Crystal; Space group; System; Method; Result; expt.
V11Ir; No. 71; -; PBEsol; atomic volume 12.9 Å³/atom; -
MnRuRhGa; No. 160; -; r2SCAN; net spin moment 0.00 Bohr magnetons per atom; -
LaAuCuGa2; No. 129; -; r2SCAN; "length of lattice vector a 4.355 angstrom; unit-cell parameter c 10.25 angstrom; volumetric mass density 9.206 g/cm^3; average nearest-neighbour interatomic distance 2.649 angstrom; minimum first-shell distance around Cu 2.412 angstrom; d_max from Cu to its first coordination shell 2.499 angstrom"; -
Ca2AlO4; No. 139; -; RPA@r2SCAN; E_f -2.96 eV atom⁻¹; -
CdO; Fm-3m; -3% uniaxial strain along [001]; PBEsol; atomic volume 12.8 Å³/atom; unstrained CdO (Fm-3m): volume = 12.95 Å³/atom (diffraction)
Fe8CoNi; No. 156; -; r2SCAN; net spin moment 2.49 Bohr magnetons per atom; -
HfTiMoCo; No. 99; -; LDA; "D(E) averaged from about 0.2 eV below to about 0.2 eV above E_F 0.968 states/eV per atom; average band velocity magnitude at E_F 2.885 10⁵ m/s"; -
Ga3B4N6As; R3m; on the lattice of Al3B4N6As; r2SCAN; "average nearest-neighbour interatomic distance 1.652 angstrom; mean first-shell distance at the Ga site 1.869 angstrom"; -